PET-OMAD-S (machine-learned potential) predicts that Hf5Zr2C7 (C2/m) (-1% biaxial strain in the (100) plane) has an energy relative to the unstrained cell of 3.435 meV/atom and a mean in-plane stress, positive in tension of -4.551 GPa.
WC gives Li2CuO2 (Immm) (remark: doubtful: a missing or small moment may come from starting with too little spin, or none) a net magnetic moment of 0.0 μB per atom. Measurements on it find a saturation moment per atom of 0.198 μB (single crystal, in a saturating field, 1.45 K, pulsed-field magnetization to 60 T).
BLYP gives coloradoite (mercury telluride) a volume of 39 Å³ per atom. Measurements on it find a volume of 33.50 Å³/atom (diffraction).
DFT-PBE gives hexagonal HfMoN2 (P-6m2, hexagonal) (under biaxial strain of -4.5% in the (0001) plane, other dimensions fixed) a mean distance to the nearest neighbour of 2.006 Å, a shortest distance from N to its first shell of neighbours of 2.006 Å and a longest distance from N to its first shell of neighbours of 2.223 Å.
DFT (LDA) predicts that L12 FePd3 has a calculated band gap of 0.0 eV. Experimentally, FePd3 (Pm-3m) has a band gap of 0 eV (a metal, no gap).
PET-OMAD-S (machine-learned potential) gives tetragonal GeSi3 (P-4m2, tetragonal) an elastic constant C44 of 59.64 GPa.
DFT-PBE predicts that Ba2OI2 (Cmmm) (+2% uniaxial strain along [010], other dimensions held) has an energy relative to the unstrained cell of 1.207 meV/atom and a uniaxial stress, positive in tension of 0.610 GPa.
DFT-PBEsol predicts that stannite Cu2HgSnSe4 (I-42m) (+1.5% uniaxial strain along [001]) (remark: doubtful) has a uniaxial stress, positive in tension of 0.414 GPa.
rev-vdW-DF2 gives an isolated sheet of gallium(II) sulfide (GaS) an electron affinity of 3.9 eV.
DFT-PBEsol predicts that an isolated sheet of Hf2ZrS3Se3 (+1% uniaxial strain along the shortest lattice vector) (remark: doubtful) has a mean electron effective mass of 0.38 electron masses.
DFT-PBE predicts that orthorhombic TaSbO5 (Cmcm, orthorhombic) (at 6 gigapascals) has a lattice constant a of 7.339 Å, a lattice constant b of 8.887 Å, a lattice constant c of 7.400 Å, a density of 5.267 g/cm³, a mean distance to the nearest neighbour of 1.878 Å and a shortest distance from Sb to its first shell of neighbours of 1.850 Å.
DFT-r2SCAN predicts that Ruddlesden-Popper Sr2SnO4 (I4/mmm) (-1% biaxial strain in the (001) plane) has a strain normal to the (001) plane of 0.651 %.
HSE06@PBE gives an isolated sheet of MgCdCl4 (biaxial in-plane strain ε = +1.5%) a calculated band gap of 5.7 eV.
DFT-r2SCAN predicts that monoclinic ScIn2YN4 (C2/m, monoclinic) has a calculated band gap of 2.3 eV.
DFT-PBEsol gives monoclinic TaVSe5 (Pm, monoclinic) (remark: without LO-TO splitting) a highest zone-center phonon frequency of 336 cm⁻¹.
PBE+U gives orthorhombic HgNi3OF6 (Cmc21, orthorhombic) a lattice constant a of 7.314 Å, a lattice constant b of 12.70 Å and a lattice constant c of 5.685 Å.
HSE06@PBE gives orthorhombic NaLaZr2O6 (Imm2, orthorhombic) a calculated smallest direct gap of 5.763 eV.
SevenNet-l3i5 (machine-learned potential) gives BaPbTi2O6 (P4/mmm) a formation energy of -2.7 eV per atom.
DFT-PBE gives monoclinic SnSiGe2 (Cm, monoclinic) (-1% [100] uniaxial strain) a calculated band gap of 0.0 eV.
WC predicts that an isolated sheet of HfZrS2Se2 (biaxial in-plane strain ε = -1%) has an ionization potential of 5.9 eV.
MACE-MPA-0 (machine-learned potential) gives trigonal HfSi3C2Ge2 (P3m1, trigonal) a formation energy of 0.0 eV per atom.
PET-OMat-S (machine-learned potential) predicts that tetragonal RuCuAl2 (P4/mmm, tetragonal) (under biaxial strain of -1% in the (100) plane) has a lowest optical phonon at the zone centre (negative if imaginary) of 144.7 cm⁻¹.
PBEsol+D3(BJ) predicts that rhombohedral magnesium iodide (MgI2) (R-3m, rhombohedral) (under biaxial strain of +3% in the (0001) plane) has an energy relative to the unstrained cell of 10.60 meV/atom and a mean in-plane stress, positive in tension of 1.699 GPa.
DFT-HSE06 gives orthorhombic HfTi2VO8 (Pmmm, orthorhombic) ([010]–[001] shear strain: +1.8%) a net magnetic moment of 0.1 μB per atom.